Computed values

Calculations on a (201)-oriented surface of Au<sub>2</sub>LuMgSn<sub>2</sub> in P-4m2 with r2SCAN yield a specific surface energy of 1.2 J m⁻².
Calculations on half-Heusler AuMgSn in F-43m with r2SCAN+rVV10 yield a mean atomic volume of 22 Å^3/atom. In the lab, AuMgSn (F-43m) shows a volume of 21.95 Å³/atom (diffraction).
Calculations on a (21-30)-oriented surface of NiAs-type SeTi with r2SCAN+D4 yield a specific surface energy of 1.1 J m⁻².
With HSE06, we obtain for MgBe3SiN4 in P42/m a magnetization M of 0.0 μB per atom.
With Boltzmann equation in r2SCAN, we obtain for Mg5Al6O14 in P-1 (temperature: 300) a r2SCAN BTE mode-averaged phonon linewidth normalized by frequency at 300 K of 0.93 % and a Wigner coherence term as a fraction of the total lattice thermal conductivity at 300 K (r2SCAN, Boltzmann transport) of 7.27 %.
With r2SCAN, we obtain for AsInLiPZn in Pmm2 a magnetization M of 0.0 μB per atom.
Calculations on BLiTe<sub>2</sub> in I-42d with HSE06 yield an enthalpy of formation of -0.3 eV/atom.
With r2SCAN, we obtain for Ra8Sn3Bi in Pm-3m a rigidity modulus of 9 GPa and an elastic modulus of 24 GPa.
Calculations on GeLiMgN<sub>5</sub>Si<sub>2</sub> in P2<sub>1</sub> with r2SCAN yield a mean atomic volume of 10 Å^3/atom.
With r2SCAN, we obtain for YMnFe4 in F-43m an enthalpy of formation of 0.1 eV/atom.
Calculations on the (102) surface of ScSnTe in P4/nmm with r2SCAN yield a work function of 4.2 eV.
With r2SCAN, we obtain for TaNb5InSb in Cmmm a magnetization M of 0.0 μB per atom.
With r2SCAN+D4, we obtain for BrF<sub>2</sub>Sb in P2<sub>1</sub>/c an enthalpy of formation of -1.8 eV/atom.
With r2SCAN+U, we obtain for O<sub>6</sub>TeTlV in Ima2 a bulk modulus of 90 GPa.
With r2SCANh, we obtain for BaCdSnP2 in R-3m a magnetization M of 0.0 μB per atom.
Calculations on CuHg<sub>3</sub>Pd<sub>5</sub> in C2/m with r2SCAN yield a mean atomic volume of 16 Å^3/atom.
With r2SCAN+rVV10, we obtain for Br<sub>4</sub>Li<sub>2</sub>Zn in Pnma a calculated energy band gap of 4.4 eV.
With r2SCAN+U, we obtain for CsCuO in Pnma a density ρ of 4.65 g/cc and a formation energy ΔE<sub>cp</sub> relative to the most competing phases of -60 meV/atom.
Calculations on CMg<sub>8</sub>N<sub>4</sub>O<sub>7</sub>TaTi<sub>3</sub> in P3m1 with r2SCAN, for the best-conducting or the mean polarisation yield an E<sub>pl</sub> of the lowest plasmon mode (best-conducting or average polarization) of 1.83 eV.
Calculations on La2CoIrB2 in P21 with r2SCAN yield a density ρ of 8.43 g/cc, a formation energy ΔE<sub>cp</sub> relative to the most competing phases of 58 meV/atom, a cohesion energy of 5.90 eV/atom and a Fermi-level density of states of 0.26 per eV per atom.
With r2SCAN+U, we obtain for CrO<sub>6</sub>ScTe in P-31c a mean atomic volume of 11 Å^3/atom.
With r2SCAN, we obtain for a (101)-oriented surface of O<sub>2</sub>PbU<sub>2</sub> in I4/mmm a specific surface energy of 1.0 J m⁻².
With HSE06, we obtain for AlGa<sub>2</sub>N<sub>3</sub> in P3m1 a calculated energy band gap of 3.1 eV. Measurements on AlGa2N3 (alloy, P63mc) find a band gap of 4.09 eV (film, photoluminescence peak).
Calculations on GeO<sub>6</sub>Zn<sub>4</sub> in P3 with r2SCAN yield a calculated energy band gap of 2.1 eV.
With r2SCAN, we obtain for Nb<sub>3</sub>Ti in R-3m a calculated energy band gap of 0.0 eV.
With r2SCAN, we obtain for Cl<sub>20</sub>FGeNb<sub>9</sub>O<sub>9</sub> in Cm a magnetization M of 0.0 μB per atom.
Calculations on CsCuSe<sub>4</sub>TiZn in Ama2 with HSEsol yield an electronic part of the relative permittivity (ε<sub>el</sub>) of 4.89, a min. optical phonon freq. (Γ point) of 37 cm-1 and a frequency of the highest optical mode at the Γ point (LO–TO splitting included) of 399 cm-1.
With strained cells' levels (r2SCAN, without spin-orbit coupling), we obtain for CsRh5S8 in C2/m (temperature: 600, bands: hse06, carriers: holes, doping: 19) a valence-band deformation potential of 1.0 eV.
Calculations on YHfPd6 in Fm-3m with r2SCAN yield an enthalpy of formation of -0.9 eV/atom.
Calculations on In5Ge5Si5AsP4 in Pmn21 with r2SCAN+rVV10 yield a density ρ of 4.55 g/cc, a formation energy ΔE<sub>cp</sub> relative to the most competing phases of 26 meV/atom and a cohesion energy of 3.89 eV/atom.
With r2SCAN, we obtain for Sr2Bi2O7 in Imma an enthalpy of formation of -1.9 eV/atom.
Calculations on MgTe<sub>3</sub>Zn in Pnma with r2SCAN+rVV10 yield an enthalpy of formation of -0.6 eV/atom.